Calculated properties

DFT-HSE06 predicts that BiZn8Sc15O32 in R-3m, #166 has a mean atomic volume of 12.1 A^3/atom. DFT-r2SCAN predicts that TiNi4As2 in P42/mnm has a mean atomic volume of 12.6 A^3/atom. DFT-r2SCAN predicts that LiSi3P3 in Pbam has a mean atomic volume of 19.6 A^3/atom. DFT-r2SCAN gives HfPt3 in Pmmn, #59 a mean atomic volume of 16.2 A^3/atom. Experimentally, HfPt3 (P63/mmc) has a volume of 15.83 Å³/atom (diffraction). DFT-r2SCAN gives Ag16PdTa15O48 in R-3, #148 a mean atomic volume of 12.0 A^3/atom. r2SCAN+rVV10 predicts that Bi3GeS6 in Cmc21 has a mean atomic volume of 25.1 A^3/atom. DFT-r2SCAN gives UHfNb2C4 in R3m, #160 a mean atomic volume of 12.4 A^3/atom. r2SCAN+rVV10 gives BiCoS in P2_13, #198 a mean atomic volume of 17.4 A^3/atom.